Simulation summary

Compound	Symmetry	System	Theory	Calculated E_gap [eV]	measured
InAlP2	P-4m2, no. 115	-	HSE06@PBE	2.27	In0.5Al0.5P (zincblende random alloy, F-43m): smallest direct gap = 2.6 eV (film, low-temperature optical absorption)
inverse spinel Cd2SnO4	Imma, no. 74	-	HSE06@PBE	1.63	-
Hf3Nb3SnSb	R3, no. 146	-	DFT-r2SCAN	0.00	-
wurtzite GaN	-	P = 2.5 GPa	GW (G₀W₀@PBE)	2.95	GaN (hexagonal, P63mc) at ambient pressure: band gap = 3.5 eV (0 K)
WP	P-6m2, no. 187	+3% biaxial strain parallel to (0001)	DFT-PBE	0.00	unstrained WP (Pnma): band gap = 0 eV (a metal, no gap)
Cd4S2SeTe	Pmm2, no. 25	P = 3 GPa	rev-vdW-DF2	0.00	-
PbHfO3	P4mm, no. 99	uniaxial strain ∥ [001]: -0.8%	DFT-PBE	2.29	unstrained PbHfO3 (perovskite, Pbam): band gap = 3.4 eV (optical measurement)
Ni4GeSi3	R3, no. 146	-1% biaxial strain parallel to (0001)	DFT-PBEsol	0.00	-
γ-Y2Si2O7	-	-1.5% biaxial strain parallel to (001)	HSE06@PBE	6.85	-
YScInN3	I4mm, no. 107	+4.5% biaxial strain parallel to (110)	DFT-PBE	0.43	-
PdAu	Imm2, no. 44	-	DFT-PBE	0.00	-
Sr2SnTiO6	Pmm2, no. 25	-	rev-vdW-DF2	2.29	-
FeNi	Pm-3m, no. 221	-	WC	0.00	-
NaCa2Ta3O10	P4/mmm	-	DFT-PBE	2.29	-
24R-SiC	R3m, no. 160	biaxially strained by +1.5% in the (0001) plane, cell otherwise fixed	GFN1-xTB (tight binding)	2.07	unstrained SiC (24R, R3m): band gap = 2.73 eV (8 K, exciton energy gap)
W3MoS8	P-6m2	at 6 GPa	DFT-PBEsol	0.46	Mo0.25W0.75S2 (alloy, P63/mmc): optical gap = 1.9 eV (1 layer, reflectance contrast at room temperature)
GeZrO4	R-3m	-	DFT-PBEsol	1.50	-
KBiHf2O6	Amm2, no. 38	-	DFT-PBE	3.61	-
Pb2TiSnO6	Pmm2, no. 25	-	DFT-HSE06	3.10	-
PtCoB2	Pmn21, no. 31	lattice parameters set to FeCoB2 values	DFT-PBE	0.00	-
Sr3HfTiO7	I4mm, no. 107	biaxially strained by +2% in the (110) plane, cell otherwise fixed	DFT-PBEsol	1.77	-
La2NiZnO6	R-3, no. 148	uniaxial strain ∥ [0001]: -1.5%	DFT-HSE06	2.24	-
HfTa2NbC4	Cmmm, no. 65	-	DFT-PBEsol	0.00	-
Zn3S2Se	Cm	-	DFT-HSE06	2.90	-
Cs2NaScBr6	Fm-3m, no. 225	lattice parameters set to Cs2NaScI6 values	rSCAN	3.55	-
In2SeS	Cm	Cm order with 50% unlike pairs	HSE06@PBE	1.16	-
PbTiBr6	-	sheet	DFT-PBEsol	1.42	-
SnGe3C4	P3m1, no. 156	-	HSE06@PBE	2.43	-
Mo3ReS8	Imm2	+3.6% shear strain between [001] and [010]	DFT-PBE	0.00	-
W4S7Te	P3m1, no. 156	uniaxial strain ∥ [11-20]: -1.5%	GFN1-xTB (tight binding)	0.45	-
BiInS2Te	Imm2, no. 44	P = 1 GPa	r2SCAN+D4	1.04	-
Na2TiMoO6	R3, no. 146	+3% biaxial strain parallel to (0001)	DFT-PBEsol	2.02	-